Simulation summary

At the HISS level, inverse Heusler Mn2CoGa in F-43m (remark: doubtful: the run may have ended in a false, metastable or unconverged electronic or spin state) shows a magnetic moment of 2.05 μ_B/atom. In experiments on it, the saturation moment per atom is 0.5125 μB (polycrystal, 5 K, SQUID VSM magnetisation).
According to r2SCAN+SOC, Fe<sub>2</sub>Ni<sub>10</sub>AsP in I4/mmm, No. 139 has a magnetic moment of 0.72 μ_B/atom.
At the DFT (r2SCAN) level, a (010) film of Cr2B (about 7 Å thick, with Mo for the outermost Cr) (remark: doubtful) shows a magnetic moment of 0.26 μ_B/atom.
According to DFT (LDA), the (100) surface of BaWFeP2 in I-4m2 (5.8 Å film) has a magnetic moment of 0.31 μ_B/atom.
According to vdW-DF2, a (100)-oriented surface of MnNi<sub>5</sub> in Cmmm, No. 65 (5.2 Å film) has a magnetic moment of 1.05 μ_B/atom.
According to hybrid DFT (HSE06), a (110)-oriented surface of Fe<sub>3</sub>CoPt<sub>4</sub> in P4/mmm, No. 123 (3.8 Å film) (remark: doubtful: the cells may be in different spin or electronic states, so their differences needn't come from the stated change) has a magnetic moment of 1.78 μ_B/atom.
According to AM05, a (10-10)-oriented surface of RbFeMo<sub>2</sub>O<sub>8</sub> in P-3, No. 147 (4.9 Å film) (remark: not the ground state) has a magnetic moment of 0.25 μ_B/atom.
At the DFT (PBEsol) level, a (100)-oriented surface of Ni<sub>5</sub>Ge in Cmmm, No. 65 (10.6 Å film) shows a magnetic moment of 0.16 μ_B/atom.
According to rSCAN, TiNbCo<sub>4</sub>Al<sub>2</sub> in P4/mmm, No. 123 has a magnetic moment of 0.38 μ_B/atom.
According to DFT (PBEsol), Mn<sub>3</sub>CoSe<sub>4</sub> in P-43m, No. 215 (remark: not the ground state; doubtful) has a magnetic moment of 1.49 μ_B/atom.
At the v2-sregTM level, a (100)-oriented surface of TiAl3-type VPd<sub>3</sub> (3.8 Å film) (remark: not the ground state) shows a magnetic moment of 0.44 μ_B/atom.
According to DFT (r2SCAN), the (100) surface of Ni2AuCu in I-4m2 (3.7 Å film) (remark: doubtful) has a magnetic moment of 0.39 μ_B/atom.
According to DFT (PBEsol), Mn<sub>3</sub>FeSn<sub>2</sub>F<sub>12</sub> in C2, No. 5 has a magnetic moment of 1.06 μ_B/atom.
According to DFT (PBEsol), a (100)-oriented surface of Mn<sub>3</sub>B<sub>4</sub> in Immm, No. 71 (5.8 Å film) has a magnetic moment of 0.75 μ_B/atom.
At the hybrid DFT (HSE06) level, a (100)-oriented surface of RuCoNi in I4mm, No. 107 (10.2 Å film) (remark: doubtful) shows a magnetic moment of 1.53 μ_B/atom.
According to HSEsol, Mn2HfWO8 in Cmmm (remark: not the ground state) has a magnetic moment of 0.67 μ_B/atom.
According to DFT (r2SCAN), the (110) surface of Ti4MnCo5 in P4/mmm (4.2 Å film) (remark: doubtful) has a magnetic moment of 0.52 μ_B/atom.
At the DFT (PBEsol) level, Al2Au2Dy in P4/nmm shows a magnetic moment of 0.94 μ_B/atom.
According to DFT (r2SCAN), MnFe11Pt4Pd2Ni2 in I4mm has a magnetic moment of 2.04 μ_B/atom.
According to r2SCAN+rVV10, the (11-20) surface of CoNi2Cu5 in R3m (3.7 Å film) has a magnetic moment of 0.41 μ_B/atom.
According to AK13, Ta<sub>2</sub>VO<sub>6</sub> in C2/m, No. 12 has a magnetic moment of 0.33 μ_B/atom.
According to DFT (r2SCAN), Cr<sub>2</sub>CoGe in F-43m, No. 216 has a magnetic moment of 1.75 μ_B/atom.
At the HISS level, CoPdNi<sub>3</sub> in Cm, No. 8 shows a magnetic moment of 0.98 μ_B/atom.
At the DFT (PBEsol) level, BaCoSe2O8 in C2/m (remark: doubtful: the cell isn't fully relaxed) shows a magnetic moment of 0.25 μ_B/atom.
At the hybrid DFT (HSE06) level, a (11-20)-oriented surface of Mn<sub>2</sub>ZnC in R3m, No. 160 (5.6 Å film) shows a magnetic moment of 1.52 μ_B/atom.
According to hybrid DFT (HSE06), a (001)-oriented surface of ScVO<sub>3</sub> in Pnma, No. 62 (10.0 Å film) has a magnetic moment of 0.40 μ_B/atom.
According to DFT (PBEsol), the (100) surface of MnFe3 in I4/mmm (5.1 Å film) (remark: doubtful) has a magnetic moment of 2.16 μ_B/atom.
At the DFT (r2SCAN) level, a (001)-oriented surface of CrB-type MnB (8.8 Å film) shows a magnetic moment of 1.14 μ_B/atom.
At the DFT (r2SCAN) level, a (0001)-oriented surface of Fe<sub>2</sub>Al in P-3m1, No. 164 (7.6 Å film) shows a magnetic moment of 1.73 μ_B/atom.
At the hybrid DFT (HSE06) level, a (110)-oriented surface of CrRh in P4/mmm, No. 123 (11.1 Å film) shows a magnetic moment of 1.75 μ_B/atom.
According to GAM, Sr<sub>2</sub>FeNbO<sub>6</sub> in P2<sub>1</sub>/c, No. 14 (remark: not the ground state) has a magnetic moment of 0.50 μ_B/atom.
According to DFT (r2SCAN), a (10-10) thin film of Mg<sub>6</sub>MnGa<sub>2</sub> (about 14 Å thick (on the ordered crystal's own axes), with Sn for the outermost Ga) has a magnetic moment of 0.40 μ_B/atom.